First-principles data

compound	space group	case	functional	remark	result	observed
layered perovskite Sr2TiO4	-	-	SCAN	-	atomic volume 13.5 Å³/atom	volume = 13.58 Å³/atom (diffraction)
scheelite-type PbWO4	-	-	r2SCAN	-	C33 98.9 GPa; C44 25.8 GPa; C66 40.9 GPa	-
Sr2ZnSn2OS6	P-42_1m	-	r²SCAN0	-	atomic volume 24.8 Å³/atom	-
FeI2	P-3m1	-	PBEsol	-	formation energy -0.04 eV per atom	formation enthalpy = -118 kJ/mol (at 298 K, by solution calorimetry)
B11 ZrAg	P4/nmm	-	r²SCANh	-	formation energy -0.12 eV per atom	-
2-MnP4	-	-	revPBE	-	magnetization M 0.00 μ_B/atom	-
CsSmGeSe4	P2_12_12_1	-	HSE06	-	formation energy -1.33 eV per atom	-
Heusler Ru2TiSn	-	-	r2SCAN	-	length of lattice vector a 6.252 Å	-
AlH3	R-3c	-	B3LYP	-	atomic volume 9.1 Å³/atom	AlH3 (Pnnm): volume = 9.52 Å³/atom (293 K, diffraction)
hcp Lu	-	-	rVV10	-	B_0 50 GPa	bulk modulus = 48 GPa (polycrystal, 298 K)
InBr	Cmcm	-	PBE0	-	formation energy -0.74 eV per atom	formation enthalpy = -41.9 kcal/mol (298 K)
RTP (RbTiO(PO4))	-	-	r²SCAN0	-	length of lattice vector a 12.898 Å; b 6.483 Å; unit-cell edge length c 10.479 Å	a = 12.963, b = 6.503, c = 10.562 Å (293 K, diffraction, on the paper's own axes)
rock-salt BaS	Fm-3m	-	PBEsol	-	formation energy -2.14 eV per atom	formation enthalpy = -443.5 kJ/mol, or -2.298 eV/atom (NaCl type, 298 K)
MnSiO3 clinopyroxene	-	-	rVV10	-	B_0 84 GPa	bulk modulus = 102 GPa (clinopyroxene P21/c)
Heusler Ru2HfSn	Fm-3m	-	r²SCAN0	-	atomic volume 16.1 Å³/atom	-
scheelite HfGeO4	-	-	PBEsol	-	formation energy -2.67 eV per atom	-
HgTe	F-43m	-	BEEF-vdW	-	frequency of the q = 0 transverse optical mode 89.7 cm-1	zone-centre TO phonon = 14 meV (zincblende, 300 K)
ordoñezite (ZnSb2O6)	-	-	r²SCAN0	-	formation energy -1.63 eV per atom	-
Ni2HfGa	Fm-3m	-	PET-OMat (a learned potential that was trained on PBE), at its own relaxed structure and not DFT's	-	formation energy -0.55 eV per atom	-
T′-Nd2CuO4	I4/mmm	-	HSEsol	in its own antiferromagnetic order; 4f moments left out	magnetization M 0.00 μ_B/atom	-
cubic GaV4S8	-	-	PBE	-	spin magnetic moment of V 0.70 μ_B	GaV4S8 (R3m): ordered moment = 0.3 μB (for V, the larger of two sites' moments, at 1.5 K, by neutron diffraction, on a powder)
MnPS3	C2/m	-	r²SCANh	in its own antiferromagnetic order	magnetization M 0.00 μ_B/atom	-
β-NbPt3	-	-	r2SCAN	-	atomic volume 15.7 Å³/atom	volume = 15.35 Å³/atom (diffraction)
MnSO4	Cmcm	-	r²SCAN+U	-	atomic volume 12.1 Å³/atom	volume = 12.09 Å³/atom (diffraction)
NaCl-type SrS	-	-	RPBE	without LO-TO splitting	top zone-centre optical mode 160 cm-1	zone-centre TO phonon = 185 cm⁻¹
Ba3NiTa2O9	P-3m1	-	PBEsol	-	calculated E_g (direct) 1.55 eV	-
h-HoMnO3	-	-	LAK	4f moments left out	magnetization M 0.27 μ_B/atom	-
Ga2Sn2S5	Pna2_1	single point on the r2SCAN geometry	HSE06 with spin-orbit coupling	-	calculated E_g (direct) 2.36 eV	-
rock-salt SrSe	Fm-3m	-	HSE06+D3	-	atomic volume 29.2 Å³/atom	volume = 30.23 Å³/atom (diffraction)
rock-salt TiN	Fm-3m	-	BEEF-vdW	without LO-TO splitting	top zone-centre optical mode 504 cm-1	-
Rb2Zn3(SeO3)4	P21/c	on the r2SCAN structure	B3LYP	-	calculated electronic band gap 5.98 eV	-
mullite-type Bi2Fe4O9	-	-	r2SCAN	-	formation energy -1.55 eV per atom	-